At the PET-MAD-S 1.6+D3(BJ) (machine-learned potential) level, ZrSn$_3$Se$_8$ (P-3m1) shows a volume of 26 Å³/atom.
At the MACE-MPA-0 (machine-learned potential) level, BaAg$_2$GeSe$_4$ (I222) shows a volume of 28 Å³/atom. When it is measured, the volume is 26.44 Å³/atom (diffraction).